DFT results

- monoclinic InB5P3As3 (Cm), shear strain of +1.5% between the [100] and [010] directions: r²SCAN calculated band gap 0.00 eV
- monoclinic ordered Zn0.5Cd0.5S2 (P2_1/c): HSE calculated band gap 2.44 eV
- cubic Ti6ZnGa (Pm-3): HSE calculated band gap 0.00 eV
- Sr3Bi2O8 (R-3m): GW (G0W0@PBE) calculated band gap 3.07 eV
- triclinic C6H5NO2 (P-1), under an applied pressure of 2 GPa: mBEEF calculated band gap 3.46 eV
- ZrSn2S4Se2 (Cm), +2.4% uniaxial strain along [010], other dimensions held: HSE06+D3 calculated band gap 1.38 eV
- In5Ga3S8 (P3m1): GGA-PBEsol calculated band gap 0.85 eV
- tetragonal Hf4CO (I4_1md): MS0 calculated band gap 0.00 eV
- tetragonal ZnTe (zinc telluride) (I4/m): DD-RSH-CAM calculated band gap 2.40 eV [experiment: ZnTe (sphalerite, F-43m): band gap 2.25 eV (at Γ)]
- monoclinic In6S7 (hexaindium heptasulfide) (P2_1/m), biaxially strained by -2.25% in the (010) plane: PBE0 (remark: doubtful) calculated band gap 1.23 eV [experiment: unstrained In6S7 (P21/m): band gap 0.93 eV (optical band-edge spectroscopy)]
- MgCu7S5Se3 (P3m1): HSE calculated band gap 0.00 eV
- orthorhombic HfCl2 (hafnium dichloride) (Fmm2), in the TiCl2 lattice: optB88-vdW calculated band gap 0.66 eV